Computed values

crystal  space group  case  method  remark  top zone-centre optical mode [1/cm]  experiment
Cd3ZnSTe3  R3m  -  HSE06  without LO-TO splitting  269  -
AgLiHgSiTe4  I-4  -  PBEsol  without LO-TO splitting  359  -
Fe-Co-Pt compound FeCo3Pt2  P2/m  -  PBEsol  without LO-TO splitting  282  -
KNaZn2P2 (potassium sodium zinc phosphide)  P4mm  constrained to the RbNaZn2P2 lattice  r²SCAN  without LO-TO splitting  292  -
zirconium(IV) chloride  I-42m  -  HSE06+D3  without LO-TO splitting  410  -
Cd2ZnSeTe2  Cm  -  PBEsol  without LO-TO splitting  206  -
alpha-Bi2SeO5  -  -  r2SCAN+D3(BJ)  without LO-TO splitting  819  -
NbAuB (niobium gold boride)  P-62m  -  MACE-MPA-0 (machine-learned potential)  without LO-TO splitting  436  -
KLiHgTe2  I-4m2  -  PET-OMAD-S (machine-learned potential)  without LO-TO splitting  269  -
K3AgO2 (potassium silver oxide)  Ibam  -  r²SCAN  without LO-TO splitting  435  -
BaSrYAsO6  F-43m  -  MACE-MPA-0 (machine-learned potential)  without LO-TO splitting  713  -
Ag2GaBO4  I-4  ε_biax = +1.5% in the (001) plane  PBEsol  without LO-TO splitting  851  -
CMo2  P-3m1  -  HSE06  without LO-TO splitting  631  -
CaAg2GeS4  I222  -  SevenNet-0 (machine-learned potential)  without LO-TO splitting  349  -
Ca-Pd-Al compound CaPdAl6  P4/mmm  ε_biax = -1.6% in the (001) plane  MACE-MPA-0 (machine-learned potential)  without LO-TO splitting  363  -
Mg-Pd-In compound Mg4Pd3In  P4/mmm  -  HSE06  without LO-TO splitting  286  -
Pd2AuSn2  P-3m1  -  PET-OMat-S (machine-learned potential)  without LO-TO splitting  161  -
Pb2CdI6 (lead cadmium iodide)  P-31m  ε_biax = -1.5% in the (0001) plane  r2SCAN+D3(BJ)  without LO-TO splitting  125  -
ScFeO3  Amm2  on the lattice of TiFeO3  PBEsol  without LO-TO splitting  694  -
Rb2CaCd2O4 (rubidium calcium cadmium oxide)  C2/m  -  MACE-MPA-0+D3(BJ) (machine-learned potential)  without LO-TO splitting  466  -
antiperovskite Sr3SnO  Pm-3m  -  PBEsol  without LO-TO splitting  247  -
Ba-Pd-Zn compound BaPdZn2  R-3m  +3.6% (0001) biaxial strain, out-of-plane dimension fixed  PBEsol  without LO-TO splitting  143  -
SbPO2F6  P-1  -  SevenNet-l3i5+D3(BJ) (machine-learned potential)  without LO-TO splitting  1140  -
cubic aluminium antimonide  -  -  PET-MAD-S 1.6 (machine-learned potential)  without LO-TO splitting  306  highest zone-centre phonon = 319 cm⁻¹ (infrared reststrahlen reflectivity)
GeSi3  I-42d  -  LDA  without LO-TO splitting  503  Si0.75Ge0.25 (diamond-type random alloy, Fd-3m): highest zone-centre phonon = 502 cm⁻¹ (film, 300 K, Raman scattering)
MoAlB4 (molybdenum aluminum boride)  P6/mmm  -2.4% axial strain along [1-100] at fixed cross-section  PBEsol  without LO-TO splitting  961  -
zinc metasilicate ilmenite  -  uniaxial [1-100] strain of -1.5%  rigid-ion Morse (force field)  without LO-TO splitting  926  -
Cr2InB2 (chromium indium boride)  Cmmm  -  SevenNet-l3i5 (machine-learned potential)  without LO-TO splitting  964  -
Nb5VMo2  C2  -4.5% uniaxial strain along [100]  HSE06  without LO-TO splitting  271  -
magnesium boronitride  P4/mmm  -  PBEsol  without LO-TO splitting  1741  -
WMoRhPt  Pmmm  -  r²SCAN  without LO-TO splitting  213  -
D019 Fe3Sn  P63/mmc  ε_biax = +2.4% in the (0001) plane  PBEsol  without LO-TO splitting  260  -